Simulation summary

PBE+D3(BJ) gives Se-site Sb (SbSe) (site 5 of 5) in trigonal CuBi₂LaSe₅ [P3m1] (1 in 20) (remark: doubtful) a total magnetic moment per cell of 0.241 μ_B and a maximum local spin moment of 0.024 μ_B.
GGA-PBE predicts that the (010) surface of TaNbW2Si8 [Cmm2] (4.0 Å film) has a work function Φ of 4.5 eV.
GGA-PBEsol gives Ti-site Hf (HfTi) in orthorhombic TiNiSi₂ [Pmmm] (1 in 8) a density of electronic states g(E) within roughly 0.4 eV on either side of the Fermi level of 0.500 states/eV per atom.
SevenNet-0 (machine-learned potential) predicts that a neutral missing Cu atom (VCu) in tetragonal PtCuAl₄ [I422] (24-atom cell, from the pure elements) has a formation enthalpy of 0.5 eV.
DFT-LDA predicts that tetragonal ordered Ga₀.₅Al₀.₅P [P4̄m2] has a V/N of 20 Å³ per atom.
PBE+D3(BJ) gives monoclinic V₂TaAsS₆ [Cm] a mean interlayer distance of 6.731 Å.
HSE06 hybrid DFT gives hexagonal MoSTe [P6₃mc] a calculated energy band gap of 0.9 eV.
GGA-PBE predicts that marcasite-type nickel diantimonide has a V/N of 22 Å³ per atom. In the lab, it shows a volume of 19.00 Å³/atom (diffraction).
PET-OMat-S (machine-learned potential) gives the (100) tetragonal LaSbTe surface [P4/nmm] (10.9 Å film) a surface energy σ of 0.8 J/m².
WC predicts that the (100) surface of Ga2AlAsSb2 [Imm2] (4.3 Å film) has an ionisation energy of 4.8 eV.
AM05 predicts that the (112̄0) rhombohedral Ga₃B₂As₄Sb surface [R3m] (3.9 Å film) (remark: doubtful: it includes the strain energy of another functional's geometry) has a surface energy σ of 0.3 J/m².
GGA-PBE predicts that the (100) orthorhombic ordered Zr₀.₅Ti₀.₅Si surface [Pmn2₁] (5.6 Å film) has a density of electronic states g(E) within roughly 0.2 eV on either side of the Fermi level of 0.527 states/eV per atom.
r²SCAN+rVV10 gives orthorhombic Ti₃GeO₈ [Imm2] (remark: doubtful: it includes the strain energy of another functional's geometry) an enthalpy of formation of -2.9 eV/atom.
GGA-PBEsol gives a neutral missing O atom (VO) (site 4 of 6) in monoclinic In₂AlGaO₆ [Cm] (30-atom cell, from the pure elements) a formation enthalpy of 4.4 eV.
GGA-PBEsol predicts that a neutral missing P atom (VP) in trigonal GaAlNP [P3m1] (36-atom cell, from the pure elements) has a formation enthalpy of 1.5 eV.
GGA-PBEsol predicts that a neutral Ru vacancy in RuCuAl4 [R-3m] (24-atom cell, from the pure elements) has a formation enthalpy of 1.5 eV.
HSEsol gives PtI2 [P-1] a calculated max. energy gap near EF of 2.012 eV and a calculated electronic gap between occupied and empty levels of 2.012 eV.
GGA-PBEsol gives Ga-site Zn (ZnGa) in L12 Fe₃Ga (12.5% Zn) a density of electronic states g(E) within roughly 0.4 eV on either side of the Fermi level of 0.673 states/eV per atom, a spin polarization near the Fermi level of -20.78 %, a total magnetic moment per cell of 55.01 μ_B and a maximum local spin moment of 2.323 μ_B.
GGA-PBE gives the (110) surface of In2PAs [I-42d] (12.9 Å film) a CBM depth below vacuum of 4.3 eV.
GGA-PBE predicts that Ba2TiTaO6 [P4/mmm] has a density of electronic states g(E) within roughly 0.4 eV on either side of the Fermi level of 0.229 states/eV per atom.
r2SCAN meta-GGA gives the (010) monoclinic TaNbO₅ surface [Cm] (3.9 Å film) a calculated energy band gap of 3.1 eV.
HSE06@PBE predicts that a neutral Cl-on-Br antisite defect (ClBr) in tetragonal ordered KBr₀.₅Cl₀.₅ [P4/mmm] (32-atom cell) has a calculated max. energy gap near EF of 5.515 eV and a calculated electronic gap between occupied and empty levels of 5.515 eV.
HSE06 hybrid DFT predicts that the (010) monoclinic ordered SnS₀.₅Te₀.₅ surface [Cm] (4.3 Å film) has a calculated energy band gap of 1.6 eV.
GGA-PBE gives the (112̄0) rhombohedral ordered Mg₀.₇₅Zn₀.₂₅O surface [R3̄m] (7.6 Å film) an ionisation energy of 4.7 eV.
rev-vdW-DF2 predicts that trigonal NbWSe₃Te [P3m1] has a density of electronic states g(E) within roughly 0.4 eV on either side of the Fermi level of 0.497 states/eV per atom.
r2SCAN meta-GGA gives a neutral missing In atom (VIn) in monoclinic InGa₂P₃ [P2₁] (24-atom cell, from the pure elements) a formation enthalpy of 4.3 eV.
GGA-PBEsol predicts that tetragonal ordered InAs₀.₆Sb₀.₄ [I4̄m2] has a V/N of 31 Å³ per atom.
GGA-PBEsol predicts that KNaBi2Hf4O12 [Pmm2] has a CBM effective mass of 0.52 m_e.
rev-vdW-DF2 predicts that a sheet of W3S4Se2 [Cm] (1 layer) has a harmonic mean of the directional hole effective masses of 0.454 m_e.
GGA-PBE predicts that a neutral Y-on-Cu antisite defect (YCu) in cubic Y₃ScCu₄ [Im3̄m] (32-atom cell) has a mean outward relaxation of the nearest neighbours around the defect of 0.172 Å and a displacement d_max of the most displaced host atom of 0.179 Å.
r²SCAN+rVV10 predicts that neutral interstitial H (Hᵢ) in enargite-type copper(I) tetrathiophosphate (32-atom cell) (remark: doubtful: the moment doesn't fit the electron count, so bands are partly filled on this k-mesh) has a total magnetic moment per cell of 0.852 μ_B and a maximum local spin moment of 0.135 μ_B.
optB88-vdW predicts that tetragonal LaRhSi₃ [I4mm] has a density of electronic states g(E) within roughly 0.2 eV on either side of the Fermi level of 0.339 states/eV per atom.